Computed values

Cs2PoI6 (Fm-3m) ((110) in-plane biaxial strain of +1.5%) was studied in r2SCAN meta-GGA, where its mass density equals 4.651 g cm⁻³, its average nearest-neighbor distance ⟨dNN⟩ equals 3.279 angstrom, its minimum distance from I to its nearest neighbors equals 3.013 angstrom, its first-shell I bond distance (max.) equals 3.017 angstrom and its ε⊥ (normal to the (110) plane) equals -0.860 %.
Ca3NbAu4 (P4/mmm) was studied in GGA-PBEsol, where its mass density equals 9.819 g cm⁻³, its average nearest-neighbor distance ⟨dNN⟩ equals 2.978 angstrom, its lattice parameter along the a axis equals 3.408 angstrom, its unit-cell edge length c equals 14.58 angstrom and its average Ca-site bond length (12 nearest neighbors) equals 3.193 angstrom.
Cu3S2Se (P-4m2) was studied in r2SCAN meta-GGA, where its mass density equals 5.094 g cm⁻³, its average nearest-neighbor distance ⟨dNN⟩ equals 2.259 angstrom, its lattice parameter along the a axis equals 3.725 angstrom, its unit-cell edge length c equals 15.68 angstrom and its average Cu-site bond length (4 nearest neighbors) equals 2.276 angstrom.
Within GGA-PBEsol, Ta2MoCo6Al3 (P4/mmm) is found to have a mass density of 10.08 g cm⁻³, an average nearest-neighbor distance ⟨dNN⟩ of 2.488 angstrom, a lattice parameter along the a axis of 2.745 angstrom, a unit-cell edge length c of 19.52 angstrom and an average Ta-site bond length (8 nearest neighbors) of 2.640 angstrom.
Within r2SCAN meta-GGA, Co2Pd2SbAs (P4mm) is found to have a mass density of 9.826 g cm⁻³, an average nearest-neighbor distance ⟨dNN⟩ of 2.408 angstrom, a lattice parameter along the a axis of 3.762 angstrom, a unit-cell edge length c of 6.299 angstrom and an average Co-site bond length (12 nearest neighbors) of 2.673 angstrom.
Within r2SCAN+D3(BJ), NbReSe4 (Pm) is found to have a mass density of 7.920 g cm⁻³, an average nearest-neighbor distance ⟨dNN⟩ of 2.523 angstrom, a lattice parameter along the a axis of 5.762 angstrom, a cell length b of 3.329 angstrom, a unit-cell edge length c of 6.795 angstrom and a lattice angle β of the conventional cell of 106.9 °.
ZrC12 (Fm-3m) was studied in r2SCAN meta-GGA, where its mass density equals 4.234 g cm⁻³, its average nearest-neighbor distance ⟨dNN⟩ equals 1.544 angstrom, its lattice parameter along the a axis equals 7.174 angstrom and its average C-site bond length (5 nearest neighbors) equals 1.739 angstrom.
Within r2SCAN meta-GGA, TiNi3 (R-3m) is found to have a mass density of 8.148 g cm⁻³, an average nearest-neighbor distance ⟨dNN⟩ of 2.476 angstrom, a lattice parameter along the a axis of 5.055 angstrom, a unit-cell edge length c of 18.56 angstrom and a shortest Ni nearest-neighbor distance of 2.441 angstrom.
In experiments on CrS (P63/mmc), the density is 4.85 g/cm³ (hexagonal) and a = 3.46, c = 5.78 Å (NiAs type). Within GGA-PBEsol, CrS (P63/mmc) (remark: not the ground state) is found to have a mass density of 5.205 g cm⁻³, an average nearest-neighbor distance ⟨dNN⟩ of 2.376 angstrom, a lattice parameter along the a axis of 3.355 angstrom, a unit-cell edge length c of 5.502 angstrom and an average Cr-site bond length (6 nearest neighbors) of 2.376 angstrom.
Cs4Se2TeS3 (Cc) (ordering with P1 symmetry, 38% of pairs unlike) was studied in HSE06 hybrid DFT, where its mass density equals 3.856 g cm⁻³, its average nearest-neighbor distance ⟨dNN⟩ equals 2.797 angstrom, its lattice parameter along the a axis equals 20.41 angstrom, its cell length b equals 8.076 angstrom, its unit-cell edge length c equals 11.43 angstrom and its lattice angle β of the conventional cell equals 123.4 °.
In the lab, C10H8I2N2Pd (C2/c) shows a = 17.232, b = 9.827, c = 7.687 Å (single crystal, 293 K, single-crystal X-ray diffraction, on the paper's own axes). Within r2SCAN+rVV10, C10H8I2N2Pd (C2/c) is found to have a mass density of 2.970 g cm⁻³, an average nearest-neighbor distance ⟨dNN⟩ of 1.304 angstrom, a lattice parameter along the a axis of 16.99 angstrom, a cell length b of 9.814 angstrom, a unit-cell edge length c of 7.345 angstrom and a lattice angle β of the conventional cell of 109.4 °.
Within r2SCAN meta-GGA, SrFeSn2Ge (I4mm) is found to have a mass density of 6.352 g cm⁻³, an average nearest-neighbor distance ⟨dNN⟩ of 2.637 angstrom, a lattice parameter along the a axis of 4.701 angstrom, a unit-cell edge length c of 10.73 angstrom and an average Fe-site bond length (5 nearest neighbors) of 2.530 angstrom.
Sr2FeNbO6 (C2/m) was studied in GGA-PBEsol (remark: not the ground state), where its mass density equals 5.656 g cm⁻³, its average nearest-neighbor distance ⟨dNN⟩ equals 2.089 angstrom, its lattice parameter along the a axis equals 9.666 angstrom, its cell length b equals 5.579 angstrom, its unit-cell edge length c equals 5.618 angstrom and its lattice angle β of the conventional cell equals 125.5 °.
Within GGA-PBEsol, LiAgCrO4 (I-4) is found to have a mass density of 3.832 g cm⁻³, an average nearest-neighbor distance ⟨dNN⟩ of 1.784 angstrom, a lattice parameter along the a axis of 4.966 angstrom, a unit-cell edge length c of 8.111 angstrom and an average Cr-site bond length (4 nearest neighbors) of 1.658 angstrom.
Within GGA-PBEsol, NbCoNiAl (P4/nmm) is found to have a mass density of 7.651 g cm⁻³ and an average nearest-neighbor distance ⟨dNN⟩ of 2.546 angstrom.
HfIr5Sn4 (P4/mmm) was studied in r2SCAN meta-GGA, where its mass density equals 15.51 g cm⁻³, its average nearest-neighbor distance ⟨dNN⟩ equals 2.837 angstrom, its lattice parameter along the a axis equals 3.063 angstrom, its unit-cell edge length c equals 18.42 angstrom and its average Sn-site bond length (8 nearest neighbors) equals 2.848 angstrom.